DFT results

At the r²SCAN level, monoclinic ScTiNiSi2 (C2/m) shows a volume per atom of 14.9 Å³ per atom.

According to PBEsol, the rhombohedral Zr2Cd3 (01-18) surface (R-3m) has a work function of 4.14 eV.

At the G0W0@HSE06 level, trigonal ZrAl4C4 (P-3m1) (start: HSE06) shows a lowest direct HSE06+G0W0 bandgap of 1.50 eV and an Eg^dir − Eg (HSE06+G0W0) of 0.85 eV.

According to r²SCAN, monoclinic Zr25Ge6N8Te4 (C2/m) has a theoretical VBM–CBM gap of 0.00 eV.

At the r²SCAN level, orthorhombic Hf4NiAg2Te (Cmcm) shows a formation energy per atom of -0.24 eV/atom.

At the HSE06 level, YAuS2 (R-3m) shows a theoretical lowest direct bandgap of 3.52 eV and a theoretical fundamental gap including spin–orbit effects of 2.59 eV.

According to RPBE, tetragonal Cu3AsTe4 (I-42m) has a RPBE-calculated oxygen adsorption energy ΔE_O* of 1.47 eV.

At the HSE06 level, GdAlO3 perovskite (Pnma) shows a net magnetic moment μ of 0.00 μB/atom.

At the r²SCAN level, triclinic Gd4CuHf2O12 (P-1) shows a largest atomic magnetic moment of 6.85 μB, a saturation magnetic polarisation Js of 0.05 T and a min(E_non-FM) − EFM of -6 meV per magnetic atom.

According to r²SCAN, orthorhombic MgCoGaO4 (Imma) has an incompressibility of 198 GPa.

At the HSEsol level, tetragonal Cs2MgGeTe2S2 (P-42_1m) shows a formation energy per atom of -0.96 eV/atom.

At the r²SCAN level, orthorhombic Co2IrPt (Cmcm) shows a net magnetic moment μ of 1.35 μB/atom.

According to r²SCAN, tetragonal CsMn6Ni4As2 (I4/mmm) (remark: the magnetic order is undecided) has a largest atomic magnetic moment of 3.73 μB, a saturation magnetic polarisation Js of 1.31 T, an abs(P(EF)) of 37 % and a min(E_non-FM) − EFM of 0.0 meV per magnetic atom.

According to r²SCAN, Co4AlN5 (I-4) has a largest atomic magnetic moment of 1.46 μB, a saturation magnetic polarisation Js of 0.00 T, an abs(P(EF)) of 0.00 % and a min(E_non-FM) − EFM of -64 meV per magnetic atom.

According to r²SCAN, monoclinic Cu2ReCl6 (C2/c) has a calculated density of 4.36 g/cm³, an energy relative to the most stable decomposition products of 34 meV per atom and a cohesive energy (E_coh) of 3.32 eV/atom.

At the HSE06 level, hexagonal PmCd2F7 (P6_3/mmc) (remark: 4f levels left out) shows a theoretical VBM–CBM gap of 5.81 eV.

According to r2SCAN, against HSE06's band edges, Ge on As's site in wurtzite AlAs (P63mc) has a Ge acceptor level above the valence band maximum of 0.26 eV and a deepest defect level measured from the nearest band edge of 0.26 eV.

According to r²SCAN, hexagonal CoNi5 (P-6m2) has a modulus of elasticity in shear of 96 GPa and a Young's modulus of 251 GPa.

At the r2SCAN+rVV10 level, orthorhombic LaTh2ON3 (Pnma) shows a calculated density of 9.34 g/cm³, an energy relative to the most stable decomposition products of 69 meV per atom and a cohesive energy (E_coh) of 7.13 eV/atom.

At the r2SCAN+D4 level, a (112)-oriented surface of tetragonal Bi2O2Te (bismuth oxytelluride) (I4/mmm) shows a surface energy of 0.54 J m⁻².

At the r²SCAN level, tetragonal PbO2 (plumbic oxide) (I4_1/amd) shows a calculated density of 8.27 g/cm³, an energy relative to the most stable decomposition products of 76 meV per atom and a cohesive energy (E_coh) of 3.72 eV/atom. Experiment gives PbO2 (P42/mnm) a cohesive energy of 970.7 kJ/mol (298.15 K, atomisation enthalpy at 298 K). Experiment gives PbO2 (β, P42/mnm) a density of 9.375 g/cm³ (single crystal).

According to r²SCAN, monoclinic CaO2 (calcium dioxide) (C2/c) (no spin) has a theoretical lowest direct bandgap of 3.71 eV.

According to r²SCAN, cubic Sc3ZrN (Pm-3m) has an incompressibility of 96 GPa.

According to r²SCAN, tetragonal TiTa2Sb (P4/nmm) has a modulus of elasticity in shear of 23 GPa and a Young's modulus of 60 GPa.

According to r²SCAN, tetragonal NaBeAs (P4/nmm) has a volume per atom of 17.2 Å³ per atom. Measurements on NaBeAs (P63/mmc) find a volume of 18.85 Å³/atom (diffraction).

According to derived from HSE06, and from the study of doping limits (r2SCAN, against HSE06's band edges), tetragonal BaSm2WON4 (I4/mcm) has a Fermi energy range ΔEF between the two doping limits of 0.99 eV.

At the r2SCAN+rVV10 level, hexagonal Cd(OH)Cl (cadmium hydroxide chloride) (P6_3mc) shows an incompressibility of 51 GPa.

At the r²SCAN level, the (100) surface of TlUVO6 (P21/c) shows a surface energy of 0.17 J m⁻².

According to r²SCAN, Mg16Ge16AsN31 (P1) has an incompressibility of 155 GPa.

According to r2SCAN+rVV10, trigonal CsNaTl6Sr12O16 (P3m1) has a modulus of elasticity in shear of 21 GPa and a Young's modulus of 53 GPa.

At the r2SCAN+rVV10 level, monoclinic AuAlF8 (P2_1) shows an incompressibility of 32 GPa.

At the r²SCAN level, MgTi6C3O6 (P-31m) shows a modulus of elasticity in shear of 104 GPa and a Young's modulus of 253 GPa.